Computed values

ordered Ga0.5Al0.5P [R3m, rhombohedral], +3.6% equibiaxial strain in (0001) by PBE -> volume 22.3 Å³/atom
NbBiCs4I12 [R-3m, rhombohedral] by PET-OMat-S (machine-learned potential) -> volume 50.4 Å³/atom
PbSnPBi [R3m] by PBE -> volume 34.9 Å³/atom
ordered Si0.5Ge0.25Sn0.25 [P3m1, trigonal] by PBE -> volume 24.9 Å³/atom
AlAu2Mg [P63/mmc, hexagonal], -3% strain applied along the [0001] axis by r²SCAN -> volume 17.5 Å³/atom
CsCl-type AgLa [Pm-3m], -1% biaxial strain in the (001) plane by PBE -> volume 28.0 Å³/atom [expt.: unstrained AgLa (Pm-3m): volume = 26.58 Å³/atom (diffraction)]
ordered Si1.5Ge0.5C [I-4m2, tetragonal] by PBEsol -> volume 13.1 Å³/atom
Pb2AsI [Amm2, orthorhombic] by LDA -> volume 30.5 Å³/atom
Mo [Im-3m] by PBEsol -> volume 15.5 Å³/atom [expt.: volume = 15.57 Å³/atom (diffraction)]
2H-aluminum monophosphide by PET-MAD-S 1.6 (machine-learned potential) -> volume 20.6 Å³/atom
Zn4Ta2O9 [P-3c1], -1% biaxial strain in the (0001) plane by r²SCAN -> volume 10.9 Å³/atom
In2PAs [P-4m2], +2.25% biaxial strain in the (001) plane by PBE+D3 -> volume 27.9 Å³/atom
RuTaBa2O6 [P4/mmm, tetragonal], -1% strain applied along the [100] axis by PBEsol -> volume 13.1 Å³/atom
Al3AsP2 [P3m1] by PET-OMat-S (machine-learned potential) -> volume 21.7 Å³/atom
ordered W0.5Mo0.5Se2 [P-6m2, hexagonal], -1.2% equibiaxial strain in (0001) by PET-OMAD-S+D3(BJ) (machine-learned potential) -> volume 18.4 Å³/atom
TiHfO2S2 [Cmmm, orthorhombic], P = 4 GPa by MACE-MPA-0 (machine-learned potential) -> volume 15.2 Å³/atom